DFT results

- Lu (space group P6_3/mmc, hexagonal), +2% biaxial strain in the (11-20) plane: DFT-PBEsol (remark: without LO-TO splitting) highest Γ-point phonon frequency 117 cm^-1
- K2GaYO4 (space group P2/m, monoclinic): DFT-HSE06 (remark: without LO-TO splitting) highest Γ-point phonon frequency 559 cm^-1
- Ga3Al2BAs6 (space group P3m1, trigonal), -0.8% biaxial strain in the (0001) plane: DFT-PBEsol (remark: without LO-TO splitting) highest Γ-point phonon frequency 621 cm^-1
- Sn3HfO8 (space group C2/m, monoclinic): DFT-r2SCAN (remark: without LO-TO splitting) highest Γ-point phonon frequency 770 cm^-1
- Ba3SrAg4Te6 (space group Cm, monoclinic): DFT-r2SCAN (remark: without LO-TO splitting) highest Γ-point phonon frequency 140 cm^-1
- Ca2MgNSb (space group P4/mmm, tetragonal): PET-OMAD-S (machine-learned potential) (remark: without LO-TO splitting) highest Γ-point phonon frequency 486 cm^-1
- Ba2ZnSeO6 (space group Fm-3m, cubic): PET-MAD-S 1.6+D3(BJ) (machine-learned potential) (remark: without LO-TO splitting) highest Γ-point phonon frequency 625 cm^-1
- Ti3S2Se4 (space group P-3m1, trigonal), on the lattice of Ge3S2Se4: r2SCAN+rVV10 (remark: without LO-TO splitting) highest Γ-point phonon frequency 359 cm^-1
- MgZn2S3 (space group P3m1, trigonal), -0.5% biaxial strain in the (0001) plane: DFT-PBEsol (remark: without LO-TO splitting) highest Γ-point phonon frequency 383 cm^-1
- C40 CrSi2, at 15 GPa: DFT-PBEsol (remark: without LO-TO splitting) highest Γ-point phonon frequency 529 cm^-1; vs lab value: CrSi2 (P6422) at ambient pressure: highest zone-centre phonon = 456 cm⁻¹ (single crystal, 295 K, circularly polarised Raman)
- CdHgSe2 (space group Cm, monoclinic), -0.75% biaxial strain in the (001) plane: DFT-PBEsol (remark: without LO-TO splitting) highest Γ-point phonon frequency 183 cm^-1
- PbSi3CGe3 (space group Amm2, orthorhombic): DFT-HSE06 (remark: without LO-TO splitting) highest Γ-point phonon frequency 638 cm^-1